Measurements on undoped AgBiOSe (P4/nmm) find a band gap of 0.95 eV (powder, diffuse reflectance). Calculations on a neutral Ag interstitial in AgBiOSe in P4/nmm (32-atom cell) with DFT-HSE06 yield a calculated widest gap near the Fermi level of 1.316 eV and a calculated gap between filled and empty levels of 0.000 eV. With DFT-HSE06, we obtain for a neutral Sn-on-Cd antisite in CdSnGe2O7 in Imma (44-atom cell) a calculated widest gap near the Fermi level of 1.490 eV and a calculated gap between filled and empty levels of 0.973 eV. In experiments on undoped ScCuO2 (3-layer polytype, R-3m), the optical gap is 3.88 eV (powder, UV-vis absorption spectra). Calculations on Cd<sub>Sc</sub> in rhombohedral ScCuO<sub>2</sub> (1 in 13) with MN15 yield a calculated widest gap near the Fermi level of 3.935 eV, a net spin moment of the cell of 1 μB and a largest spin moment on one atom of 0.158 μB. Calculations on Bi<sub>Ge</sub> in Ag2 Be1 Ge1 S4 in #82 (1 in 4) with DD-r2SCANH yield a calculated widest gap near the Fermi level of 1.319 eV, a calculated gap between filled and empty levels of 0.955 eV, a net spin moment of the cell of 1 μB and a largest spin moment on one atom of 0.148 μB. With HISS, we obtain for N<sub>O</sub> (site 2 of 5) in O5 V1 Y2 in #15 (1 in 20) a calculated widest gap near the Fermi level of 4.019 eV, a calculated gap between filled and empty levels of 4.019 eV, a net spin moment of the cell of 3 μB and a largest spin moment on one atom of 0.784 μB. With DFT-HSE06, we obtain for Pb2 S1 Sn1 Te2 in #156 a calculated widest gap near the Fermi level of 0.817 eV and a calculated gap between filled and empty levels of 0.817 eV. With DFT-HSE06, we obtain for Li2CaGe in Fm-3m a calculated widest gap near the Fermi level of 0.313 eV and a calculated gap between filled and empty levels of 0.313 eV. Calculations on Ca1 I1 Te1 Tl1 in #160 with r2SCAN+rVV10 yield a calculated widest gap near the Fermi level of 2.284 eV and a calculated gap between filled and empty levels of 2.284 eV. Calculations on Se<sub>As</sub> in a sheet of As1 P3 (1 in 12) with DFT-PBEsol (remark: doubtful) yield a calculated widest gap near the Fermi level of 0.589 eV. Calculations on Si<sub>Sn</sub> in As1 Be2 P3 Sn2 in #5 (1 in 12) with DFT-PBEsol yield a calculated widest gap near the Fermi level of 0.694 eV and a calculated gap between filled and empty levels of 0.694 eV. With r2SCAN+D4, we obtain for Br<sub>Te</sub> (site 1 of 6) in Hg1 Te3 Zn2 in #8 (1 in 18) a calculated widest gap near the Fermi level of 0.890 eV and a calculated gap between filled and empty levels of 0.000 eV. Calculations on neutral Ca<sub>Ta</sub> in Ca2 La1 N4 Ta1 in #31 (32-atom cell) with DD-r2SCANH yield a calculated widest gap near the Fermi level of 1.861 eV, a calculated gap between filled and empty levels of 1.119 eV, a net spin moment of the cell of 3 μB and a largest spin moment on one atom of 0.741 μB.